Q: What does LDA give for Ge₇SnTe₄ (Cm, No. 8)?
A: The DOS within ~0.4 eV of EF is 0.228 states/eV per atom.

Q: What does r2SCAN give for a (100) film of Co3Pt2Ni4 (about 11 Å thick (on the ordered crystal's own axes), with Cu for the outermost Ni)?
A: The DOS within ~0.2 eV of EF is 0.882 states/eV per atom, the near-EF spin polarization is -69.02 % and the highest spin magnetic moment among all atomic sites is 2.148 μ_B.

Task: estimate the PBEsol result for a europium-on-lanthanum substitution (site 1 of 2) in cubic lanthana (1 of 16 replaced).
Answer: cell parameter a 11.25 Å, mean dopant–neighbour distance over the 6 closest atoms 2.356 Å and atomic volume change ΔΩ/Ω0 -0.759 %

Task: estimate the HSE06 result for rhenium at a substitutional site in Ni (nickel) (Fm-3m, No. 225) (1 of 27 replaced) (remark: doubtful: it includes the strain energy of another functional's geometry).
Answer: substitution energy -0.8 eV

Task: estimate the HSE06 result for the (010) surface of Cd6SSe5 (Cmmm) (16.8 Å film) (remark: doubtful: it includes the strain energy of another functional's geometry).
Answer: γ_surf 0.2 J m-2

Task: estimate the r2SCAN result for a neutral missing tantalum atom (site 1 of 3) in C₆NbTa₃Ti₂ (P3m1, No. 156) (48 atoms per supercell).
Answer: mean radial shift ⟨Δr⟩ of the defect's first neighbours (negative if inward) 0.046 Å and maximum atomic displacement in the host lattice 0.082 Å

Task: estimate the PBEsol result for a tin-on-vanadium substitution (12-fold site) in B₂V₃ (P4/mbm, No. 127) (1 of 18 replaced).
Answer: substitution energy 2.5 eV

Q: What does HSE06 give for Pd₂Se₆Te(11-20) surface (P-31m, No. 162) (t_film = 10.1 Å)?
A: The calculated Eg (direct) is 1.057 eV.

Measurements on LaSe2 (P21/c) find a band gap of 1.06 eV (film, optical transmission).
Q: What does HSE06 give for a tellurium-on-selenium substitution (next to 1 Se) in LaSe₂ (lanthanum diselenide) (P2₁/c, No. 14) (1 of 16 replaced)?
A: The calculated max. energy gap near EF is 0.556 eV and the calculated energy separation between the highest filled and lowest empty states is 0.556 eV.

Task: estimate the BLYP result for the (11-20) surface of Cd4HgS2Se3 (R3m) (6.4 Å film).
Answer: electron affinity χ 3.9 eV

Task: estimate the HSEsol result for S₄SnV(110) surface (Imma, No. 74) (t_film = 7.4 Å) (remark: doubtful).
Answer: near-EF spin polarization 4.11 %

Q: What does r2SCAN+rVV10 give for Hf₃N₆VZr₂ (P4mm, No. 99) (remark: not the ground state)?
A: The DOS within ~0.4 eV of EF is 0.287 states/eV per atom, the near-EF spin polarization is 10.83 % and the highest spin magnetic moment among all atomic sites is 1.965 μ_B.